First-principles data

According to HSE06 hybrid DFT, CaO3 (space group Aea2) (temperature: 300) has a BTE-predicted c-direction phonon thermal conductivity κ_ph at 300 K in HSE06 of 3.08 W m⁻¹ K⁻¹.
According to HSE06 hybrid DFT, K2S3 (space group Cmc21) (temperature: 300) has a BTE-predicted c-direction phonon thermal conductivity κ_ph at 300 K in HSE06 of 0.59 W m⁻¹ K⁻¹.
According to HSE06 hybrid DFT, chalcopyrite cadmium silicon arsenide (space group I-42d, no. 122) (temperature: 300) has a BTE-predicted c-direction phonon thermal conductivity κ_ph at 300 K in HSE06 of 7.83 W m⁻¹ K⁻¹.
At the HSE06 hybrid DFT level, the copper beryllium gallium sulfide CuBe2GaS4 (space group I-42m, no. 121) (temperature: 300) shows a BTE-predicted c-direction phonon thermal conductivity κ_ph at 300 K in HSE06 of 17.08 W m⁻¹ K⁻¹.
At the HSE06 hybrid DFT level, cadmium hafnate (space group R-3, no. 148) (temperature: 300) shows a BTE-predicted c-direction phonon thermal conductivity κ_ph at 300 K in HSE06 of 5.03 W m⁻¹ K⁻¹.
At the HSE06 hybrid DFT level, the gallium aluminum nitride GaAlN2 (space group Pna2_1, no. 33) (temperature: 300) shows a BTE-predicted c-direction phonon thermal conductivity κ_ph at 300 K in HSE06 of 112.69 W m⁻¹ K⁻¹.
At the HSE06 hybrid DFT level, Mg2InPN4 (space group Pmn2_1, no. 31) (temperature: 300) shows a BTE-predicted c-direction phonon thermal conductivity κ_ph at 300 K in HSE06 of 32.69 W m⁻¹ K⁻¹.
According to HSE06 hybrid DFT, the lithium silver oxide LiAgO (space group I4/mmm, no. 139) (temperature: 300) has a BTE-predicted c-direction phonon thermal conductivity κ_ph at 300 K in HSE06 of 5.25 W m⁻¹ K⁻¹.
At the HSE06+D3 level, Ge2SiSb3 (space group C2/m) (temperature: 300) shows a BTE-predicted c-direction phonon thermal conductivity κ_ph at 300 K in HSE06 of 5.23 W m⁻¹ K⁻¹.
According to HSE06 hybrid DFT, half-Heusler LuNiSb (space group F-43m) (temperature: 300) has a BTE-predicted c-direction phonon thermal conductivity κ_ph at 300 K in HSE06 of 10.84 W m⁻¹ K⁻¹. In experiments on it, the thermal conductivity is 5.9 W/(m K) (polycrystal, 300 K, less the electrons' part, laser flash).
At the HSE06 hybrid DFT level, BaCu2O2 (space group I41/amd) (temperature: 300) shows a BTE-predicted c-direction phonon thermal conductivity κ_ph at 300 K in HSE06 of 1.84 W m⁻¹ K⁻¹.
According to HSE06 hybrid DFT, indium disilicate (space group P2_1/c, no. 14) (temperature: 300) has a BTE-predicted c-direction phonon thermal conductivity κ_ph at 300 K in HSE06 of 5.68 W m⁻¹ K⁻¹.
According to HSE06 hybrid DFT, Sc3GaO6 (space group R-3) (temperature: 300) has a BTE-predicted c-direction phonon thermal conductivity κ_ph at 300 K in HSE06 of 11.71 W m⁻¹ K⁻¹.
According to HSE06 hybrid DFT, the beryllium tungsten oxide Be4WO7 (space group F-43m, no. 216) (temperature: 300) has a BTE-predicted c-direction phonon thermal conductivity κ_ph at 300 K in HSE06 of 39.95 W m⁻¹ K⁻¹.
According to HSE06 hybrid DFT, the lutetium indium oxide LuInO3 (space group Ibca, no. 73) (temperature: 300) has a BTE-predicted c-direction phonon thermal conductivity κ_ph at 300 K in HSE06 of 8.83 W m⁻¹ K⁻¹.
At the HSE06 hybrid DFT level, Rb2InGe4As7 (space group Cm) (temperature: 300) shows a BTE-predicted c-direction phonon thermal conductivity κ_ph at 300 K in HSE06 of 0.76 W m⁻¹ K⁻¹.
According to HSE06 hybrid DFT, the strontium gold oxide SrAu2O4 (space group I4_1/a, no. 88) (temperature: 300) has a BTE-predicted c-direction phonon thermal conductivity κ_ph at 300 K in HSE06 of 15.79 W m⁻¹ K⁻¹.
At the HSE06 hybrid DFT level, chalcopyrite copper gallium telluride (space group I-42d, no. 122) (temperature: 300) shows a BTE-predicted c-direction phonon thermal conductivity κ_ph at 300 K in HSE06 of 10.28 W m⁻¹ K⁻¹. Measurements on CuGaTe2 (I-42d) find a thermal conductivity of 6.7 W/(m K) (300 K, less the electrons' part, lattice part).
At the HSE06 hybrid DFT level, pyroxene-type BiGaO3 (temperature: 300) shows a BTE-predicted c-direction phonon thermal conductivity κ_ph at 300 K in HSE06 of 1.66 W m⁻¹ K⁻¹.
According to HSE06 hybrid DFT, indium oxyfluoride (space group Fddd, no. 70) (temperature: 300) has a BTE-predicted c-direction phonon thermal conductivity κ_ph at 300 K in HSE06 of 2.98 W m⁻¹ K⁻¹.
At the HSE06 hybrid DFT level, zircon-type ScVO4 (space group I41/amd) (temperature: 300) shows a BTE-predicted c-direction phonon thermal conductivity κ_ph at 300 K in HSE06 of 3.49 W m⁻¹ K⁻¹.
At the HSE06 hybrid DFT level, the lead cadmium oxide PbCd6O8 (space group Fm-3m, no. 225) (temperature: 300) shows a BTE-predicted c-direction phonon thermal conductivity κ_ph at 300 K in HSE06 of 3.16 W m⁻¹ K⁻¹.
According to HSE06 hybrid DFT, melilite-type Y2Be2SiO7 (temperature: 300) has a BTE-predicted c-direction phonon thermal conductivity κ_ph at 300 K in HSE06 of 7.60 W m⁻¹ K⁻¹.
According to HSE06 hybrid DFT, gallium nitride (temperature: 300) has a BTE-predicted c-direction phonon thermal conductivity κ_ph at 300 K in HSE06 of 231.75 W m⁻¹ K⁻¹. As measured, it has a thermal conductivity of 2 W/(cm K), or 200 W/(m K) (single crystal, 1e+18 carriers per cm³, along c, 298 K, n-type, laser flash).